Computed values

* ordered In$_{0.75}$Al$_{0.25}$P$_{0.25}$Sb$_{0.75}$ (Pmm2): PBE energy of formation -0.13 eV per atom
* Ga3P2Sb (P3m1), on the lattice of In3P2Sb: LDA calculated band gap 0.00 eV [experimental value: Ga3P2Sb (alloy, F-43m): band gap = 1.7 eV (film, spectroscopic ellipsometry)]
* MgGeV$_2$O$_8$ (Amm2): LDA (remark: doubtful) hole mass (harmonic mean over directions) 1.404 m_e
* Mg$_3$NF$_3$ (Pm$\bar{3}$m): LDA volume 10.5 Å³ per atom [experimental value: volume = 10.71 Å³/atom (diffraction)]
* ordered AlAs$_{0.2}$Sb$_{0.8}$ (Imm2): SevenNet-0+D3(BJ) (machine-learned potential) bulk modulus 58 GPa
* CdSi$_4$ (Fmmm): PBE density of states within about 0.4 eV of the Fermi level 0.310 states/eV per atom
* Ag3CuCo2Sn2 (Amm2): CHGNet 0.3.0 (machine-learned potential) volume 16.6 Å³ per atom
* Ga$_2$Al$_4$NAs$_5$ (P3m1): GFN1-xTB (tight binding) (remark: doubtful: the cell is unstable against strain in DFT) elastic constant C44 21.46 GPa, Poisson's ratio (Hill average) 0.324, Vickers hardness (empirical estimate) 4.052 GPa, longitudinal speed of sound in a polycrystal 4.925 km/s, transverse speed of sound in a polycrystal 2.511 km/s, elastic Debye temperature 305.2 K
* ordered Hf$_{0.25}$Zr$_{0.25}$Ti$_{0.5}$O$_2$ (Pm), uniaxial strain ε = +3% along [010]: PBEsol mean electron mass 1.36 electron masses
* LaLuAl$_2$O$_6$ (R32): LDA volume 10.1 Å³ per atom
* Ge3Si3N8 (P-6), -1% biaxial strain in the (0001) plane: PBEsol calculated smallest direct gap 3.349 eV
* ordered Cd$_{0.5}$Zn$_{0.5}$O (Cm), strained +1.12% in shear between [010] and [100]: WC energy relative to the unstrained cell 0.095 meV/atom, shear stress 0.193 GPa
* Ba$_4$Nb$_2$O$_9$ (P$\bar{3}$m1): SCAN (remark: doubtful) mean electron mass 0.77 electron masses
* Si$_3$C (R3m), uniaxial strain ε = -3% along [1$\bar{1}$00]: PBE volume 14.5 Å³ per atom
* ordered Ba$_{0.5}$Sr$_{0.5}$TiO$_3$ (R3m), (0001) biaxial strain, ε = -0.75%: PBEsol strain normal to the (0001) plane 0.334 %
* ordered In$_{0.75}$Ga$_{0.25}$S, isolated sheet: PBE+D3 (remark: doubtful) electron affinity 4.27 eV